At the DFT (PBEsol) level, Cu2MgCl4 (Aem2) shows a lattice constant a of 7.411 Å, a b of 7.694 Å, a lattice parameter c of 10.61 Å, a mass per unit volume of 3.218 g/cm³, an average distance from each atom to its closest neighbor of 2.280 Å and a smallest first-neighbour distance of magnesium of 2.335 Å.
In experiments on MgN2Si (Pna21), a = 5.272, b = 6.473, c = 4.986 Å (300 K, time-of-flight neutron powder diffraction, on the paper's own axes). In experiments on unstrained MgN2Si (Pna21), the density is 3140 kg/m³ (ceramic, 300 K). According to HSE06 hybrid DFT, β-NaFeO2-type MgN2Si (+1.6% strain applied along the [001] axis) has a lattice constant a of 5.256 Å, a b of 6.411 Å, a lattice parameter c of 5.058 Å, a mass per unit volume of 3.133 g/cm³, an average distance from each atom to its closest neighbor of 1.824 Å and a smallest first-neighbour distance of nitrogen of 1.735 Å.